DFT results

zincblende gallium(III) phosphide (F-43m), (110) surface, 5.8 Å thick
functional: PBEsol
IP: 5.39 eV
experiment: ionisation energy 5.95 eV ((110) face)